DFT results

LDA predicts that BaIn2AgZn [I4mm] has a density of states within about 0.2 eV of the Fermi level of 0.546 states/eV per atom.
LDA gives SrMgAuGa [R3m] a density of states within about 0.2 eV of the Fermi level of 0.585 states/eV per atom.
r2SCAN+SOC predicts that SrCaLa4In2N2 [I4/mmm] (+1.2% uniaxial strain along [110]) has a density of states within about 0.2 eV of the Fermi level of 0.396 states/eV per atom, an energy relative to the unstrained cell of 1.186 meV/atom and a uniaxial stress, positive in tension of 1.188 GPa.
LDA (VWN) gives CaLiBi [I4/mmm] (on the lattice of CaMgBi) a density of states within about 0.2 eV of the Fermi level of 0.291 states/eV per atom.
MS1 gives SrAg3Ga2 [P6/mmm] a density of states within about 0.2 eV of the Fermi level of 0.463 states/eV per atom.
LDA predicts that Zn2LaSi2 [P4/mmm] (on the lattice of Mg2LaSi2) has a density of states within about 0.2 eV of the Fermi level of 0.325 states/eV per atom.
LDA gives ReSi [P213] a density of states within about 0.2 eV of the Fermi level of 0.637 states/eV per atom.
rMS-RPBEl gives CaMg2Pt3 [P4/mmm] a density of states within about 0.2 eV of the Fermi level of 0.296 states/eV per atom.
LDA gives Zr3In2Zn [P4/mmm] a density of states within about 0.2 eV of the Fermi level of 0.685 states/eV per atom.
PBEsol gives In4AlAs3Sb2 [R3m] (-0.75% biaxial strain in the (0001) plane) a density of states within about 0.2 eV of the Fermi level of 0.039 states/eV per atom, an energy relative to the unstrained cell of 1.091 meV/atom and a mean in-plane stress, positive in tension of -0.796 GPa.
optB88-vdW predicts that W2RuPt [I4/mmm] has a density of states within about 0.2 eV of the Fermi level of 0.486 states/eV per atom and a mean Fermi velocity of 6.675 10⁵ m/s.
PBEsol predicts that IrPt4 [I4/m] (+1% uniaxial strain along [110]) has a density of states within about 0.2 eV of the Fermi level of 1.536 states/eV per atom, an energy relative to the unstrained cell of 1.152 meV/atom and a uniaxial stress, positive in tension of 2.396 GPa.
optB88-vdW gives ScRhCuZn [F-43m] a density of states within about 0.2 eV of the Fermi level of 0.602 states/eV per atom and a mean Fermi velocity of 4.894 10⁵ m/s.
r²SCAN gives Zr2SSeTe2 [P3m1] (on the lattice of Mo2SSeTe2) a density of states within about 0.2 eV of the Fermi level of 0.814 states/eV per atom.
LDA predicts that LaScTe [P4/nmm] (remark: doubtful: the average over energy may be far from the value at the Fermi level itself, and can even change the other way) has a density of states within about 0.2 eV of the Fermi level of 0.844 states/eV per atom.
rev-vdW-DF2 predicts that Hf2MoCu [P4/mmm] (on the lattice of Hf2MoPt) has a density of states within about 0.2 eV of the Fermi level of 0.894 states/eV per atom and a mean Fermi velocity of 3.906 10⁵ m/s.
rSCAN gives PdCuSn2 [Fm-3m] a density of states within about 0.2 eV of the Fermi level of 0.466 states/eV per atom and a mean Fermi velocity of 9.602 10⁵ m/s.
HSE12s predicts that Al5N2P2Sb [R3m] (+1.5% uniaxial strain along [11-20]) (remark: doubtful) has a density of states within about 0.2 eV of the Fermi level of 0.143 states/eV per atom.
PBEsol gives Cr2AlB [P63/mmc] (-0.8% uniaxial strain along [11-20]) a density of states within about 0.2 eV of the Fermi level of 0.884 states/eV per atom, an energy relative to the unstrained cell of 0.580 meV/atom and a uniaxial stress, positive in tension of -2.068 GPa.
LDA predicts that B19 TiAu martensite (-3% biaxial strain in the (100) plane, other dimensions held) has a density of states within about 0.2 eV of the Fermi level of 1.176 states/eV per atom, a mean Fermi velocity of 2.717 10⁵ m/s and a largest spin moment on one atom of 0.000 μB. Measurements on unstrained TiAu (orthorhombic Pmma) find an ordered moment of 0.15 μB (for Ti, neutron diffraction).
rev-vdW-DF2 predicts that WPt3Zn2 [P4/mmm] has a density of states within about 0.2 eV of the Fermi level of 0.410 states/eV per atom.
r2SCAN+SOC predicts that ZrTi2Al2 [P4/mbm] has a density of states within about 0.2 eV of the Fermi level of 1.000 states/eV per atom.
PBEsol predicts that CaMgZnAl [F-43m] (at 1.5 GPa) has a density of states within about 0.2 eV of the Fermi level of 0.299 states/eV per atom and a mean Fermi velocity of 9.257 10⁵ m/s.
r²SCAN predicts that Sc2HfIr2 [P-3m1] (+2.25% uniaxial strain along [11-20], other dimensions held) has a density of states within about 0.2 eV of the Fermi level of 0.577 states/eV per atom, an energy relative to the unstrained cell of 6.986 meV/atom and a uniaxial stress, positive in tension of 4.861 GPa.